Simulation summary

Within DFT-HSE06, K3ZnF6 [No. 2] is found to have an E_form of -2.37 eV/atom. Within DFT-r2SCAN, BaMoF6 [No. 148] (remark: doubtful: the run may have ended in a false, metastable or unconverged electronic or spin state) is found to have an E_form of -3.25 eV/atom. ordered BeS0.2Te0.8 [No. 160] was studied in SCAN (remark: doubtful: it includes the strain energy of another functional's geometry), where its E_form equals -0.53 eV/atom. Within DFT-r2SCAN, MgTiN2 [No. 59] is found to have an E_form of -1.27 eV/atom. Within DFT-PBEsol, Zr3VP4 [P3m1] is found to have an E_form of -1.28 eV/atom. ordered BaSb0.5As1.5Bi [No. 1] was studied in DFT-PBEsol, where its E_form equals -0.50 eV/atom. Within SCAN, MgRuGa [No. 47] is found to have an E_form of -0.30 eV/atom. Within DFT-r2SCAN, Sc2AgSi2 [P4/mbm] is found to have an E_form of -0.68 eV/atom. Within DFT-PBEsol, La2Pd2Sn [No. 71] is found to have an E_form of -0.90 eV/atom. Within RPA@r²SCAN, barium monosilicide (BaSi) [No. 63] is found to have an E_form of -0.49 eV/atom. As measured, BaSi (Cmcm) has a formation enthalpy of -0.519 eV per atom (give or take 0.03, by Knudsen effusion). Within vdW-DF3-opt2, InGaAlSb3 [No. 36] (remark: doubtful: it includes the strain energy of another functional's geometry) is found to have an E_form of -0.11 eV/atom. Fe3Se [Cmcm] was studied in optPBE-vdW (remark: doubtful: it relaxed to a cell whose proportions differ from the given one's by over 8%), where its E_form equals 0.15 eV/atom.